B3LYP predicts that sulvanite Cu$_{3}$NbSe$_{4}$ (on the r2SCAN structure) has a calculated smallest direct gap of 3.13 eV. As measured, it has a smallest direct gap of 2.45 eV (powder, optical absorption). an optimally tuned hybrid with spin-orbit coupling predicts that orthorhombic SrHfO$_{3}$ (Pnma, No. 62) (on the r2SCAN structure) has a calculated smallest direct gap of 6.59 eV. In the lab, SrHfO3 (Pnma) shows a band gap of 6.1 eV (film, spectroscopic ellipsometry). CAM-B3LYP gives wurtzite CdS (P63mc) (on the r2SCAN+rVV10 structure) a calculated smallest direct gap of 4.80 eV. Measurements on it find a band gap of 2.45 eV (wurtzite). PBE0 gives RuSe$_{2}$ (Pa$\bar{3}$, No. 205) (on the r2SCAN structure) a calculated smallest direct gap of 2.08 eV. HSEsol gives Li(H2SeO3)(HSeO3) (Pc) a calculated smallest direct gap of 6.04 eV. As measured, it has an optical gap of 4.9 eV (single crystal, 298 K, approximate value, optical absorption edge). DD-RSH-CAM gives ErBiW$_{2}$O$_{9}$ (Pnma, No. 62) (on the r2SCAN structure) (remark: 4f levels left out) a calculated smallest direct gap of 5.32 eV. B3LYP gives BiCdO$_{2}$Cl (P2$_{1}$/m, No. 11) (on the r2SCAN+rVV10 structure) (remark: it relaxed far from the starting structure) a calculated smallest direct gap of 4.68 eV. DFT-HSE06 gives CsGeI3 (R3m) a calculated smallest direct gap of 1.47 eV. Experiment gives it a band gap of 1.63 eV. rev-vdW-DF2 predicts that K$_{2}$CuGa$_{3}$Se$_{6}$ (C2/c, No. 15) has a calculated smallest direct gap of 1.10 eV. r2SCANh gives rhombohedral CsGeBr$_{3}$ (R3m, No. 160) a calculated smallest direct gap of 2.18 eV. DFT-r2SCAN gives BaLa$_{2}$ZnO$_{5}$ (I4/mcm, No. 140) a calculated smallest direct gap of 3.89 eV. B3LYP predicts that BaSnS2 (P21/c) has a calculated smallest direct gap of 2.64 eV. Experimentally, it has a band gap of 2.4 eV (monoclinic). optB88-vdW predicts that Sn2P2S6 (Pc) has a calculated smallest direct gap of 2.03 eV. DFT-PBE gives beta-Na2S2 (P63/mmc) a calculated smallest direct gap of 1.20 eV. optB86b-vdW gives SnF$_{4}$ (I4/mmm, No. 139) a calculated smallest direct gap of 3.43 eV. r2SCAN+D4 gives tetragonal PbWO$_{4}$ a calculated smallest direct gap of 3.79 eV. Experiment gives PbWO4 (I41/a) a band gap of 3.9 eV (scheelite). an optimally tuned hybrid with spin-orbit coupling gives AgAsSe$_{2}$ (R$\bar{3}$m, No. 166) (on the r2SCAN structure) a calculated smallest direct gap of 0.98 eV. In the lab, AgAsSe2 (rocksalt (B1), Fm-3m) shows a band gap of 0.9 eV. LC-ωPBE gives alpha-MgH$_{2}$ (on the r2SCAN structure) a calculated smallest direct gap of 10.98 eV. mBJ predicts that AgBiP$_{2}$S$_{6}$ (P$\bar{1}$, No. 2) (on the r2SCAN+rVV10 structure) has a calculated smallest direct gap of 1.79 eV. In experiments on AgBiP2S6 (P-1), the band gap is 1.7 eV (powder, 295 K, diffuse reflectance). CAM-B3LYP gives Ba$_{3}$GeS$_{5}$ (Pnma, No. 62) (on the r2SCAN+rVV10 structure) a calculated smallest direct gap of 6.10 eV. Experimentally, it has a band gap of 3.0 eV (orthorhombic, single crystal). r2SCAN0 predicts that TlSe-type TlInSe$_{2}$ has a calculated smallest direct gap of 2.09 eV. Measurements on it find a smallest direct gap of 1.36 eV (TlSe type, single crystal, forbidden direct transition, extrapolated to zero pressure, optical absorption). G0W0 from PBE gives Li$_{2}$In$_{2}$GeS$_{6}$ (Cc, No. 9) (on the r2SCAN structure) a calculated smallest direct gap of 3.50 eV. Experiment gives it a band gap of 3.45 eV. G0W0 from r2SCAN, plus r2SCAN's shift by spin-orbit coupling predicts that zircon-type YAsO4 (I41/amd) (on the r2SCAN structure) has a calculated smallest direct gap of 7.19 eV. r2SCANh gives RbTbSe$_{2}$ (R$\bar{3}$m, No. 166) (on the r2SCAN+rVV10 structure) (remark: 4f levels left out) a calculated smallest direct gap of 3.57 eV.